{"compound": "cubic perovskite potassium magnesium fluoride", "system": "at 6 GPa", "method": "HSE06@PBE", "calculated minimum direct band gap [eV]": 10.41}
{"compound": "rock-salt NaCl", "space_group": "Fm-3m", "system": "at 4 GPa", "experiment": "NaCl (Fm-3m) at ambient pressure: band gap 8.8 eV (single crystal, approximate, from Wannier-Mott exciton series limit)", "method": "GW (G0W0@PBE)", "calculated minimum direct band gap [eV]": 8.580}
{"compound": "Na3As-type lithium phosphide", "system": "+1% biaxial strain in the (11-20) plane", "method": "GW (G0W0@PBE)", "calculated minimum direct band gap [eV]": 2.908}
{"compound": "antifluorite sodium selenide", "system": "+3% biaxial strain in the (001) plane", "method": "PBEsol", "calculated minimum direct band gap [eV]": 1.817}
{"compound": "PtS", "space_group": "P42/mmc", "system": "-3% biaxial strain in the (001) plane, other dimensions held", "experiment": "unstrained PtS (P42/mmc): optical gap 0.8 eV (300 K, direct)", "method": "HSE06", "calculated minimum direct band gap [eV]": 1.749}
{"compound": "YGaN2", "space_group": "P-4m2", "method": "rSCAN", "calculated minimum direct band gap [eV]": 2.168}
{"compound": "aluminum arsenide", "system": "+2% biaxial strain in the (111) plane, other dimensions held", "experiment": "unstrained AlAs (zincblende, F-43m): smallest direct gap 3.14 eV (300 K, transmission)", "method": "B3LYP", "calculated minimum direct band gap [eV]": 2.953}
{"compound": "B3 beryllium telluride", "system": "at 1.5 GPa", "experiment": "BeTe (F-43m) at ambient pressure: smallest direct gap 4.2 eV", "method": "LDA", "calculated minimum direct band gap [eV]": 3.555}
{"compound": "inverse perovskite Sr3NSb", "system": "+2.4% biaxial strain in the (111) plane", "experiment": "unstrained Sr3NSb (Pm-3m): band gap 1.15 eV (powder, diffuse reflectance)", "method": "PBEsol", "calculated minimum direct band gap [eV]": 0.195}
{"compound": "beta-cristobalite silica", "space_group": "#122", "system": "+3% biaxial strain in the (001) plane", "experiment": "unstrained SiO2 (P42/mnm): optical gap 8.75 eV (single crystal, 290 K, optical absorption threshold)", "method": "GLLB-SC", "calculated minimum direct band gap [eV]": 10.23}
{"compound": "hexagonal LiBaAs", "space_group": "#187", "system": "at 1 GPa", "method": "PBEsol", "calculated minimum direct band gap [eV]": 0.477}
{"compound": "wurtzite GaN", "space_group": "P63mc", "experiment": "band gap 3.5 eV (hexagonal, 0 K)", "method": "HSE06@PBE", "calculated minimum direct band gap [eV]": 3.197}
{"compound": "zinc selenide", "system": "+2% uniaxial strain along [001]", "experiment": "unstrained ZnSe (F-43m): band gap 2.7 eV (bulk)", "method": "HSE06@PBE", "calculated minimum direct band gap [eV]": 2.305}
{"compound": "trigonal HfSiC2", "space_group": "#156", "method": "rSCAN", "calculated minimum direct band gap [eV]": 1.653}
{"compound": "trigonal InAl2N3", "space_group": "#164", "system": "on the lattice of GaAl2N3", "method": "PBEsol", "remark": "doubtful", "calculated minimum direct band gap [eV]": 3.996}
{"compound": "CuAu-ordered Ga0.5Al0.5N", "method": "PBE", "calculated minimum direct band gap [eV]": 2.681}
{"compound": "SrAs2O6", "space_group": "P-31m", "method": "PBE", "calculated minimum direct band gap [eV]": 3.506}
{"compound": "tetragonal AlBAs2", "space_group": "#115", "system": "on the lattice of GaBAs2", "method": "PBEsol", "calculated minimum direct band gap [eV]": 0.524}
{"compound": "ScAl2N3", "space_group": "I-4m2", "system": "-1.5% uniaxial strain along [110]", "method": "optB88-vdW", "calculated minimum direct band gap [eV]": 2.524}
{"compound": "rock-salt KCl", "space_group": "Fm-3m", "experiment": "band gap 8.5 eV (NaCl type)", "method": "GW (G0W0@LDA)", "calculated minimum direct band gap [eV]": 8.214}
{"compound": "rock-salt potassium bromide", "system": "at 3 GPa", "experiment": "KBr (Fm-3m) at ambient pressure: band gap 7.3 eV (threshold of recombination-luminescence excitation)", "method": "PBE", "calculated minimum direct band gap [eV]": 4.742}
{"compound": "zinc-blende GaAs", "space_group": "F-43m", "experiment": "band gap 1.42 eV (300 K, bulk)", "method": "r2SCAN", "calculated minimum direct band gap [eV]": 0.962}
{"compound": "cubic K3Bi", "space_group": "Fm-3m", "system": "at 1 GPa", "method": "r2SCAN", "calculated minimum direct band gap [eV]": 0.951}
{"compound": "beta-sodium azide", "system": "at 9 GPa", "method": "r2SCAN", "calculated minimum direct band gap [eV]": 4.488}